Experimentally, unstrained TlInS2 (C2/c) has a band gap of 2.2 eV (indirect). HSE06@PBE predicts that TlInS2-II in R-3m (+6.75% shear strain between [0001] and [11-20]) has a computed band gap Eg of 0.90 eV.
GGA-PBE predicts that ordered Mg0.125Zn0.875O in Pm, No. 6 (-0.8% uniaxial strain along [010]) has a length of lattice vector a of 5.697 Å, a cell length b of 3.259 Å, a c-axis length of 10.58 Å, a density of 5.156 g cm⁻³, an average distance from each atom to its closest neighbor of 1.993 Å and a shortest bond length from Mg to its first coordination sphere of 1.977 Å.
GGA-PBEsol predicts that Sr2ScTaO6 in C2/c, No. 15 (+1.5% biaxial strain in the (001) plane) (remark: without LO-TO splitting) has a highest-frequency Γ mode without LO–TO splitting of 810 cm-1.
r²SCAN+D3(BJ) gives NbVWS8 in Cm, No. 8 (at 2 GPa) a maximum first-shell bond length around vanadium of 2.391 Å and a volumetric strain of -7.088 %.
Experimentally, YPtBi (F-43m) has a Debye temperature of 222 K (single crystal, calorimetric, relaxation calorimetry). r2SCAN meta-GGA predicts that half-Heusler YPtBi has a longitudinal wave speed cL in a polycrystal of 3.809 km s⁻¹, a transverse wave speed cT in a polycrystalline solid of 2.052 km s⁻¹ and a Debye temperature from elastic wave velocities of 232.9 K.
RPBE gives LiSrTiH6 in F-43m (-1% uniaxial strain along [111]) a largest local spin magnetic moment μ_spin of 0.722 Bohr magnetons.
PET-OMAD-S (machine-learned potential) gives Ga2AlAs3 in Imm2, No. 44 (+1% uniaxial strain along [010]) (remark: without LO-TO splitting) a highest-frequency Γ mode without LO–TO splitting of 344 cm-1.
As measured, Co2TiO4 (Fd-3m) at ambient pressure has a density of 5.1 g/cm³. As measured, Co2TiO4 (spinel, Fd-3m) at ambient pressure has a = 8.42 Å. GGA-PBEsol predicts that spinel Co2TiO4 in Fd-3m, No. 227 (at 10 GPa) has a length of lattice vector a of 8.183 Å, a density of 5.570 g cm⁻³, an average distance from each atom to its closest neighbor of 1.875 Å and a mean bond length between the Co site and its 6 nearest neighbours of 2.020 Å.
GGA-PBE predicts that Y2SbTe2S in P-3m1 has an electronic DOS in a window of about ±0.2 eV centered on the Fermi energy of 0.539 states/eV per atom.
rev-vdW-DF2 gives ordered W0.5Mo0.5SeTe in P3m1, No. 156 (+3% biaxial strain in the (0001) plane) a lattice strain perpendicular to the (0001) planes of -1.368 %.
DFT-LDA predicts that InBPAs in P3m1 has an electronic DOS in a window of about ±0.2 eV centered on the Fermi energy of 0.080 states/eV per atom.
LAK predicts that ordered CaHf0.5Zr0.5O3 in Fm-3m, No. 225 (at 3 GPa) has a me* of 0.54 m_0.
HSE06@PBE predicts that ordered Ge2.5Si0.5N4 in F-43m, No. 216 (-3% biaxial strain in the (001) plane, other dimensions held) has a computed Eg (direct) of 3.213 eV.
In experiments on MgZn2 (MgZn2 type (C14), P63/mmc), the formation enthalpy is -32.7 kJ/mol (298 K). GGA-PBEsol predicts that C15 MgZn2 has a ΔEf of -0.14 eV per atom.
MACE-MPA-0 (machine-learned potential) gives TiIrO4 in Cmmm, No. 65 (+1% uniaxial strain along [001]) a mean atomic volume of 11.1 Å3/atom.
GGA-PBEsol predicts that Ta3VS10 in Amm2, No. 38 has a density of 4.005 g cm⁻³, an average distance from each atom to its closest neighbor of 2.234 Å, a length of lattice vector a of 8.216 Å, a cell length b of 8.238 Å, a c-axis length of 11.20 Å and a S-site bond distance averaged over the first neighbor shell of 2.319 Å.
GGA-PBE predicts that WGe in P213 has an electronic DOS in a window of about ±0.4 eV centered on the Fermi energy of 0.616 states/eV per atom and an ω_max(Γ) of the simulation cell of 287.8 cm-1.
GGA-PBEsol predicts that Cs2LiBiBr6 in Fm-3m, No. 225 (+1% uniaxial strain along [111], other dimensions held) (remark: doubtful) has a me* of 0.48 m_0.
SCAN gives TiWMo2Si8 in I-4m2, No. 119 (remark: doubtful: it includes the strain energy of another functional's geometry) a ΔEf of -0.37 eV per atom.
GGA-PBEsol gives CsTlSnF6 in P3m1 a mean atomic volume of 18.9 Å3/atom.
MACE-MPA-0 (machine-learned potential) predicts that LaFeAl2O6 in P4/mmm, No. 123 has an arithmetic mean of the Voigt and Reuss shear moduli of 37.78 GPa, a VRH Young's modulus of 105.9 GPa, an elastic constant C11 of 252.2 GPa, an elastic constant C12 of 145.8 GPa, an elastic constant C13 of 136.3 GPa and an elastic constant C33 of 281.1 GPa.
r2SCAN meta-GGA gives K2TaVO6 in P4/mmm (on the lattice of K2TaNbO6) a lowest ω_opt(Γ) (< 0 if imaginary) of -617.2 cm-1.
GGA-PBE gives a 2D sheet of WSeTe (+1% uniaxial strain along a shortest lattice vector, other dimensions held) an E_vac − E_VBM of 4.80 eV.
In the lab, NaNbO3 (orthorhombic perovskite, Pbcm) shows a formation enthalpy of -1299 kJ/mol, or -2.692 eV/atom (powder, 298 K, oxide melt solution calorimetry with thermochemical cycle). WC gives tetragonal NaNbO3 in P4/mbm, No. 127 (remark: doubtful: it includes the strain energy of another functional's geometry) a ΔEf of -2.57 eV per atom.